Computed values

Crystal & Space group & Case & expt. & Method & Remark & Result \\
\hline
In3PSb2 & Imm2 & (010) surface, 20.1 Å film & - & revPBE+D3(BJ) & doubtful: it includes the strain energy of another functional's geometry & surface formation energy 0.63 J m-2 \\
Be1 S3 Zn2 & #156 & In at the Zn position (site 2 of 2), x_In = 12.5% & - & r2SCAN & - & unit cell dimension a 3.713 angstrom; c lattice constant 9.308 angstrom; ⟨d⟩ from the doped site to its 4 NNs 2.570 angstrom; relative variation of the volume per atom 3.782 % \\
Pt1 S3 Se3 Sn2 & #8 & - & - & r2SCAN & doubtful: it includes the strain energy of another functional's geometry & formation energy -0.47 eV per atom \\
zirconium silicate & #119 & - & ZrSiO4 (I41/amd): band gap 7.1 eV (estimate from synchrotron-excited luminescence spectra) & r2SCAN & - & calculated band gap 3.87 eV \\
InTe & R3m & sheet, 2 layers & - & PBE & doubtful: it includes the strain energy of another functional's geometry & cleavage energy -0.04 J m-2 \\
Al2 As1 Bi2 In1 (010) & #8 & 4.5 Å thick film & - & r2SCAN & - & mean NN distance 2.554 angstrom; slab thickness between the outermost nuclei 3.144 angstrom; smallest interatomic separation 2.393 angstrom \\
ruthenium aluminide & - & thin film exposing the (110) face, around 8 Å in thickness & - & PBE & - & vacuum work function 4.68 eV \\
AuCu2AsS4 & P-42m & - & - & LDA & - & density of states within about 0.4 eV of the Fermi energy 0.498 states/eV per atom \\
antimony selenoiodide & #62 & - & a = 8.698, b = 4.127, c = 10.412 Å (diffraction, on the paper's own axes) & PBE+D3(BJ) & - & unit cell dimension a 8.619 angstrom; unit cell dimension b 4.112 angstrom; c lattice constant 10.42 angstrom \\
Al2 As1 Ga2 N2 P1 & #3 & - & - & PBEsol & doubtful: it includes the strain energy of another functional's geometry & excess enthalpy over a mechanical mixture of P2221 GaAlNAs and P2221 GaAlNP 4.960 meV atom⁻¹ \\
ordered Sc0.6Ga0.4N & #139 & - & - & PET-OMat-S (machine-learned potential) & - & atomic volume 11.0 Å^3/atom \\
Ag2 Cl6 Re1 & #148 & two-dimensional structure, N = 2 layers & - & HSE06@PBE & - & calculated band gap 2.45 eV \\
As1 Nb1 P1 Ta1 & #44 & Ge at the As position, 1-in-9 replacement & - & PBE & - & unit cell dimension a 3.377 angstrom; unit cell dimension b 3.438 angstrom; c lattice constant 11.57 angstrom; ⟨d⟩ from the doped site to its 6 NNs 2.626 angstrom; relative variation of the volume per atom 0.054 % \\
Ge2 Ni1 Pd1 (100) & #31 & 5.2 Å thick film & - & r2SCAN & - & density of states within about 0.2 eV of the Fermi energy 0.411 states/eV per atom \\
infinite-layer CaCuO2 & - & neutral missing O atom, 32-atom supercell, referenced to the pure elements & - & SevenNet-0 (machine-learned potential) & - & E_f 2.04 eV \\
NaMo3S3 & P63/m & (0001) surface, 6.6 Å film & - & PBE & - & vacuum work function 4.15 eV \\
α-lithium iodate (10-10) & - & 4.7 Å thick film & - & PBEsol & - & mean NN distance 1.849 angstrom; slab thickness between the outermost nuclei 3.944 angstrom; smallest interatomic separation 1.818 angstrom \\
Ge2 O8 Si1 Sn1 & #6 & - & - & BLYP & doubtful: it includes the strain energy of another functional's geometry & formation energy -1.72 eV per atom \\
Al1 Ga1 In2 O6 & #146 & neutral H interstitial, 40 atoms per supercell & - & PBEsol & - & maximum host-atom displacement Δr_max 0.390 angstrom \\
barium tellurite (001) & #11 & 20.3 Å thick film & - & PBEsol & - & EA 2.67 eV \\
Al3 Ni2 Pd1 Y3 & #174 & - & - & MACE-MPA-0 (machine-learned potential) & - & VRH shear modulus G 36.81 GPa; modulus of elasticity (Hill average) 95.55 GPa; maximum phonon frequency at Γ (simulation cell) 262.3 cm-1; excess enthalpy over a mechanical mixture of P-62m YNiAl and P-62m YPdAl -2.644 meV atom⁻¹; Poisson's ratio (Voigt–Reuss–Hill average) 0.298; aggregate compressional wave velocity V_P 4.818 km/s \\
O2 Pb1 Sn1 & #160 & - & - & PBEsol & - & calculated min. direct gap 1.286 eV \\
C1 N5 Ti6 (010) & #12 & 4.5 Å thick film & - & PBE & - & mean NN distance 2.068 angstrom; slab thickness between the outermost nuclei 2.961 angstrom; smallest interatomic separation 2.019 angstrom \\
Cd2 Mg1 S4 Zn1 & #156 & neutral missing Zn atom, 32 atoms per supercell & - & r2SCAN & - & mean radial displacement of the defect's first coordination shell (positive outward) 0.163 angstrom; maximum host-atom displacement Δr_max 0.283 angstrom \\